Simulation summary

When a neutral Co-on-vanadium antisite defect (Co_V) in tetragonal Co₂VMg [No. 123] (32-site supercell) is calculated with LDA (VWN), the density of states within about 0.4 eV of the Fermi energy is 1.064 states/eV per atom, the spin polarisation of the electronic states near the Fermi level is -5.05 %, the total spin moment per cell is 7.533 μ_B and the highest spin magnetic moment among all atomic sites is 1.490 μ_B.
We ran HSE06 on the (100) surface of CdZnO2 [Pna21] (8.8 Å film) and found that its surface formation energy is 0.84 J/m^2.
We ran r²SCAN+SOC on Mo on the Ti site (Mo_Ti) in beta-AuTi₃ [No. 223] (substitution level 1/24) and found that its density of states within about 0.4 eV of the Fermi energy is 0.934 states/eV per atom.
When Ti on the Zr site (Ti_Zr) in cubic Zn₃Zr₃N [No. 227] (substitution level 1/12) is calculated with r²SCAN+SOC (remark: doubtful: it includes the strain energy of another functional's geometry), the substitutional energy is 0.26 eV.
When tetragonal SnNi₆Se₂ [No. 107] is calculated with r²SCAN+rVV10 (remark: doubtful: it includes the strain energy of another functional's geometry), the heat of formation is -0.21 eV/atom.
We ran r²SCAN+rVV10 on Fe on the vanadium site (Fe_V) (site 1 of 4) in trigonal ordered Zr₀.₂₅Ti₀.₇₅V₂ [No. 156] (substitution level 1/24) and found that its substitutional energy is -0.90 eV.
When Bi on the Sb site (Bi_Sb) in hexagonal Sr₃BSbO₃ [No. 194] (substitution level 1/6) is calculated with r2SCAN, the substitutional energy is 0.40 eV.
We ran HSE06 on the (10-10) face of hexagonal Al₂InP₂As [No. 186] (t_film = 10.4 Å) and found that its surface formation energy is 0.61 J/m^2.
We ran LDA on a neutral Zn-on-Ca antisite defect (Zn_Ca) in tetragonal ZnCa₂NSb [No. 123] (30-site supercell) and found that its density of states within about 0.4 eV of the Fermi energy is 0.134 states/eV per atom.
When Ga on the Pt site (Ga_Pt) (site 2 of 3) in tetragonal ZnPt₄Ca₂Si₃ [No. 115] (substitution level 1/16) is calculated with PBEsol, the density of states within about 0.4 eV of the Fermi energy is 0.461 states/eV per atom.
We ran r²SCAN+SOC on the (110) face of tetragonal Ga₅CuTi₄ [No. 83] (t_film = 17.5 Å) and found that its electron work function is 3.60 eV.
We ran HISS on orthorhombic AgW₅ [No. 65] and found that its calculated band gap is 0.00 eV.
We ran WC on the (100) face of tetragonal GaIr₂Ti [No. 139] (t_film = 8.1 Å) and found that its electron work function is 4.56 eV.
We ran MACE-MPA-0 (machine-learned potential) on Ge on the Al site (Ge_Al) (4-fold site) in orthorhombic ordered YCu₂Ga₀.₅Al₁.₅ [No. 21] (substitution level 1/9) and found that its substitutional energy is 0.05 eV.
We ran r2SCAN on a (100) thin film of SnLaO (approximately 10 Å thick, indexed in the unit cell of the ordered structure) (remark: doubtful) and found that its electron work function is 2.82 eV.
We ran OFR2 on the (111) face of cubic GaRh₃ [No. 221] (t_film = 10.9 Å) (remark: doubtful: it includes the strain energy of another functional's geometry) and found that its surface formation energy is 1.70 J/m^2.
When a (001) film of TiPd2 (about 9 Å thick) is calculated with optB88-vdW, the electron work function is 4.94 eV.
We ran rVV10 on monoclinic PtTaSe₃Te [No. 8] and found that its density of states within about 0.2 eV of the Fermi energy is 0.587 states/eV per atom.
When a neutral H interstitial in Ta4CN [C2/m] (36-atom cell, from the pure elements) is calculated with PET-OMat-S (machine-learned potential), the formation enthalpy is -0.02 eV.
We ran LDA on a neutral S monovacancy (V_S) in monoclinic ZrSSe [No. 10] (24-site supercell, all Δμ = 0 relative to the elemental phases) (remark: doubtful: it includes the strain energy of another functional's geometry) and found that its formation enthalpy is 3.20 eV.
We ran r²SCAN+D3(BJ) on a sheet of BiSbSeTe2 [Cm] (1 layer) and found that its average nearest-neighbor distance is 2.993 Å, its thickness t measured between outermost atomic centres is 7.221 Å, its a-axis length is 4.236 Å and its unit cell dimension b is 22.05 Å.
When a sheet of Mo2SSe2Te [C2/m] (1 layer) is calculated with rVV10, the energy of cleavage is 0.45 J/m^2.
We ran HSE06 on the (10-10) surface of Sc6IrSb2 [P-62m] (13.2 Å film) and found that its calculated band gap is 0.00 eV.
We ran PBEsol on the (100) face of orthorhombic GaCu₂Y₂ [No. 71] (t_film = 4.1 Å) and found that its electron work function is 3.35 eV.
We ran HISS+SOC on the (010) face of orthorhombic TaYN₂O [No. 26] (t_film = 12.2 Å) and found that its calculated lowest direct bandgap is 3.895 eV. Measurements on bulk TaYN2O (alloy, Pnma) find a band gap of 2.1 eV (diffuse reflectance).
We ran r2SCAN on orthorhombic ordered W₀.₅Mo₀.₅GeSi [No. 38] and found that its a-axis length is 4.617 Å, its unit cell dimension b is 4.621 Å, its lattice constant c is 7.993 Å, its mass density is 9.373 g cm⁻³, its average nearest-neighbor distance is 2.621 Å and its mean bond length at the W site for 10-fold coordination is 2.661 Å.
When tetragonal Cu₃NiPt₂ [No. 141] is calculated with r2SCAN, the mean atomic volume is 12.7 Å^3/atom.
We ran B1WC on rhombohedral GaAl₅AsP₅ [No. 146] and found that its median optical transition energy E_med is 5.585 eV.
We ran r²SCAN+D3(BJ) on Si on the As site (Si_As) in rhombohedral Ag₃Rb₂FrAs₂ [No. 166] (substitution level 1/8) and found that its substitutional energy is 2.35 eV.
When the (001) face of tetragonal CuPt₂ [No. 139] (t_film = 5.6 Å) is calculated with LDA+SOC, the surface formation energy is 2.45 J/m^2.
We ran HSE03 on orthorhombic In₂Au₅Pd [No. 55] and found that its density of states within about 0.4 eV of the Fermi energy is 0.295 states/eV per atom.
We ran SevenNet-0+D3(BJ) (machine-learned potential) on monoclinic ordered Bi₂Te₀.₅Se₂.₅ [No. 8] and found that its incompressibility is 37 GPa.